DFT results

rhombohedral As1 B2 K1 O6 (R-3, rhombohedral)
functional: LDA
theoretical smallest direct gap: 3.877 eV

rock-salt CdS (Fm-3m), +0.5% biaxial strain in the (110) plane
functional: PBEsol
volume: 19.9 Å³/atom
experiment: unstrained CdS (F-43m): volume 24.81 Å³/atom (diffraction)

monoclinic Br1 Ca1 O1 (C2/m, monoclinic)
functional: r²SCAN+D3(BJ)
volume: 21.4 Å³/atom

tetragonal Ir1 Mo3 Pt2 (P4/mmm, tetragonal)
functional: OFR2
energy of formation: -0.30 eV/atom

trigonal Mo3 S4 Te4 Ti1 (P3m1, trigonal), +0.5% strain applied along the [11-20] axis
functional: rVV10
remark: without LO-TO splitting
top optical phonon: 400 cm-1

MgGa2Se4 (R-3m), on the lattice of MgAl2Se4
functional: HSE06+D3
theoretical smallest direct gap: 1.355 eV
experiment: unstrained MgGa2Se4 (R-3m): band gap 2.2 eV (290 K, optical absorption)

monoclinic Bi1 K3 Mg1 O6 Zn1 (C2, monoclinic)
functional: r²SCAN
remark: doubtful
hole mass (harmonic mean over directions): 2.716 m_e

Ga2Al3P5 (I-4m2)
functional: PBEsol
lowest optical phonon at the zone centre (negative if imaginary): 77.81 cm⁻¹
mean lattice thermal conductivity at 300 K: 35.81 W/(m K)
lattice thermal conductivity across the c axis at 300 K: 41.61 W/(m K)
mean lattice thermal conductivity at 300 K with a single isotope of each element: 36.48 W/(m K)

tetragonal Cu2 Nb1 Zn3 (P4/mmm, tetragonal)
functional: HSE06
theoretical band gap: 0.00 eV

orthorhombic Ni1 Sb1 Te1 (Pmn2_1, orthorhombic)
functional: PBEsol
remark: without LO-TO splitting
top optical phonon: 224 cm-1

tetragonal K1 Rb1 Te1 (P4/nmm, tetragonal)
functional: SevenNet-0 (machine-learned potential)
volume: 45.8 Å³/atom

rhombohedral Ca2 Pt3 Rh1 (R-3m, rhombohedral)
functional: PET-OMat-S (machine-learned potential)
bulk modulus: 130 GPa

cubic Cu1 Ir7 (Fm-3m, cubic), at the lattice parameters of Pt7Cu
functional: LAK
theoretical band gap: 0.00 eV

orthorhombic Ga4 S4 Se1 Te1 (Imm2, orthorhombic), at the lattice parameters of Al4S4TeSe
functional: r²SCAN+D3(BJ)
theoretical smallest direct gap: 2.530 eV

Pt4Al7Sn (P-43m)
functional: PBEsol
volume: 17.7 Å³/atom

trigonal Pt1 S2 Sn1 Te2 (P3m1, trigonal)
functional: mBEEF
theoretical band gap: 0.00 eV

tetragonal Al1 Cu1 V2 (P4/mmm, tetragonal)
functional: HSE06
density of states within about 0.2 eV of the Fermi level: 0.607 states/eV per atom
mean Fermi velocity: 4.588 10⁵ m/s
shear modulus (Hill average): 48.55 GPa
Young's modulus (Hill average): 132.9 GPa
elastic constant C11: 195.9 GPa
elastic constant C12: 192.5 GPa

orthorhombic Ag3 Ca1 Ga2 (Cmmm, orthorhombic), ε_biax = -1% in the (001) plane
functional: HSE06
lowest optical phonon at the zone centre (negative if imaginary): 49.15 cm⁻¹

Pd2Mg3 (P-3m1)
functional: HSE06
lowest optical phonon at the zone centre (negative if imaginary): 110.1 cm⁻¹

hexagonal Cl2 Mg1 (P6_3mc, hexagonal)
functional: rev-vdW-DF2
lowest optical phonon at the zone centre (negative if imaginary): 32.94 cm⁻¹
mean lattice thermal conductivity at 300 K: 6.414 W/(m K)
lattice thermal conductivity across the c axis at 300 K: 9.140 W/(m K)
mean lattice thermal conductivity at 300 K with a single isotope of each element: 6.556 W/(m K)

orthorhombic C1 N1 Rb1 (Pmmn, orthorhombic)
functional: PET-MAD-S 1.6+D3(BJ) (machine-learned potential)
remark: without LO-TO splitting
top optical phonon: 2107 cm-1

tetragonal Ba1 H1 Li1 O1 (P4/nmm, tetragonal)
functional: RPA@r²SCAN
energy of formation: -1.68 eV/atom

tetragonal ordered Sr0.25Ca0.75S (P4/mmm, tetragonal), +0.75% strain applied along the [110] axis
functional: DD-r²SCANH
theoretical smallest direct gap: 4.197 eV

tetragonal Au1 Ba1 Cd2 Zn1 (I4mm, tetragonal)
functional: r²SCAN
density: 8.229 g/cm³
mean distance to the nearest neighbour: 2.859 Å
lattice constant a: 4.582 Å
lattice constant c: 12.01 Å
mean distance from the Cd site to its 8 nearest neighbours: 3.043 Å

WRuIr2 (Cmcm)
functional: PET-MAD-S 1.6 (machine-learned potential)
lowest optical phonon at the zone centre (negative if imaginary): 91.92 cm⁻¹

Ag2In (R3m)
functional: r²SCAN
resistivity from phonons at 300 K (in the basal plane): 7.696 μΩ cm
resistivity from phonons at 300 K (along c): 7.455 μΩ cm
electron-phonon coupling constant λ: 0.431
electrons' mean free path at 300 K: 13.48 nm

tetragonal Fe1 Pd1 (I4_1/amd, tetragonal)
functional: r²SCAN
remark: doubtful
lowest optical phonon at the zone centre (negative if imaginary): -236.9 cm⁻¹

tetragonal Au1 Ru1 Zn1 Zr1 (I-4m2, tetragonal)
functional: HSE06
remark: doubtful: it includes the strain energy of another functional's geometry
energy of formation: -0.46 eV/atom

6H-ZnS, pressurized to 3 GPa
functional: r²SCAN
change in volume: -3.473 %

c-BN, +2.25% [110]/[001] shear strain
functional: PET-OMat-S+D3(BJ) (machine-learned potential)
mean lattice thermal conductivity at 300 K: 786.6 W/(m K)
mean lattice thermal conductivity at 300 K with a single isotope of each element: 1625 W/(m K)
experiment: unstrained BN (cubic, F-43m): thermal conductivity 760 W/(m K) (300 K)

tetragonal Ag2 I4 Zn1 (I-4, tetragonal)
functional: HSE06
elastic constant C13: 9.48 GPa
elastic constant C33: 16.44 GPa
elastic constant C44: 7.93 GPa
Poisson's ratio (Hill average): 0.287
longitudinal speed of sound in a polycrystal: 2.079 km/s
transverse speed of sound in a polycrystal: 1.136 km/s

half-Heusler TiNiGe (F-43m, cubic)
functional: PBEsol
remark: without LO-TO splitting
top optical phonon: 289 cm-1